Calculated properties

Tl3AsSe3 (R3m, No. 160) | B3LYP (remark: it relaxed far from the starting structure) | elastic constant C33: 4.2 GPa | elastic constant C44: 0.9 GPa | elastic constant C66: 2.4 GPa [expt.: C33 37.2 GPa (acoustic velocity), C44 8.15 GPa (acoustic velocity)]
zinc-blende InSb (F-43m, No. 216) | revPBE | elastic constant C33: 50.7 GPa | elastic constant C44: 24.7 GPa | elastic constant C66: 24.7 GPa [expt.: C44 30.2 GPa (cubic ZnS structure)]
Lu2O3 (Ia-3) | DFT-LDA | elastic constant C33: 258 GPa | elastic constant C44: 85.0 GPa | elastic constant C66: 85.0 GPa
rock-salt YbP | optB88-vdW | elastic constant C33: 174 GPa | elastic constant C44: 25.3 GPa | elastic constant C66: 25.3 GPa [expt.: C44 62 GPa (NaCl structure, single crystal, Brillouin scattering)]
Bi4Si3O12 (I-43d, No. 220) | r²SCAN+D3 | elastic constant C33: 154 GPa | elastic constant C44: 54.9 GPa | elastic constant C66: 54.9 GPa
zinc-blende ZnSe (F-43m, No. 216) | vdW-DF3-opt2 | elastic constant C33: 82.9 GPa | elastic constant C44: 37.9 GPa | elastic constant C66: 37.9 GPa [expt.: C44 39.6 GPa (single crystal, 298 K)]
LiN3 (C2/m, No. 12) | r²SCAN | elastic constant C33: 151 GPa | elastic constant C44: 3.3 GPa | elastic constant C66: 21.7 GPa
scheelite-type PbMoO4 | GGA-PBEsol | elastic constant C33: 95.6 GPa | elastic constant C44: 25.5 GPa | elastic constant C66: 40.2 GPa [expt.: C33 95.2 GPa (single crystal, 293 K), C44 26.7 GPa (wulfenite, 298 K), C66 35.4 GPa (single crystal, 293 K)]
δ′-LiAl3 (Pm-3m) | r²SCAN+D4 | elastic constant C33: 150 GPa | elastic constant C44: 47.3 GPa | elastic constant C66: 47.3 GPa
NiSO4·H2O (C2/c) | PBE+U | elastic constant C33: 86.0 GPa | elastic constant C44: 31.7 GPa | elastic constant C66: 32.0 GPa
L12 ZrRh3 | PBE+D3 | elastic constant C33: 347 GPa | elastic constant C44: 160 GPa | elastic constant C66: 160 GPa
rock-salt EuS (Fm-3m, No. 225) | r²SCAN+D4 | elastic constant C33: 147 GPa | elastic constant C44: 30.1 GPa | elastic constant C66: 30.1 GPa [expt.: C44 27.3 GPa (cubic, 77 K)]